First-principles data

With mBJ, we obtain for NaLaZr2O6 [I-42m] a mh* (harmonic average over directions) of 1.624 m0.
In experiments on unstrained SrTiO3 (Pm-3m), the volume is 11.91 Å³/atom (diffraction). With rigid-ion Morse (force field), we obtain for SrTiO3 [Amm2] (uniaxial strain ε = -0.8% along [100]) (remark: doubtful) a volume per atom of 12.0 Å3/atom.
Calculations on Mg2PBr [P3m1] with DFT-PBE (remark: doubtful) yield a mh* (harmonic average over directions) of 0.400 m0.
Calculations on a sheet of ZrSnS4 (in-plane strain: -0.5%, biaxial) with HSE06@PBE yield a computed Eg^dir of 1.803 eV.
Calculations on LuAgOS [I-4m2] with DFT-PBE (remark: doubtful) yield an average distance from each atom to its closest neighbor of 2.455 Å and a unit cell dimension c of 10.69 Å.
Calculations on Al2GaSbAs2 [Immm] (at p = 2 GPa) with SevenNet-0 (machine-learned potential) yield a volume per atom of 20.1 Å3/atom.
With Stillinger-Weber (force field), we obtain for HgCdSe2 [P3m1] a minimum optical phonon frequency ω_min at the Γ point (imaginary modes negative) of 58.80 cm-1.
Calculations on Hf3SiO8 [C2/m] with DFT-PBEsol yield a mh* (harmonic average over directions) of 2.456 m0.
With optB86b-vdW, we obtain for a sheet of VWMoS6 an E_vac − EF of 5.92 eV.
With optB88-vdW, we obtain for TaSi2C3 [Imm2] (biaxially strained by +3% in the (001) plane) an average DOS within approximately ±0.2 eV of the Fermi level of 0.220 states/eV per atom.
Calculations on CoZrH3 [Cmcm] (↑↓↑↓ spin stacking of (001) planes) with rev-vdW-DF2 yield a net spin moment of 0.00 μB/atom.
With LDA (VWN), we obtain for SnTiS2Se2 [P3m1] an average DOS within approximately ±0.2 eV of the Fermi level of 0.567 states/eV per atom.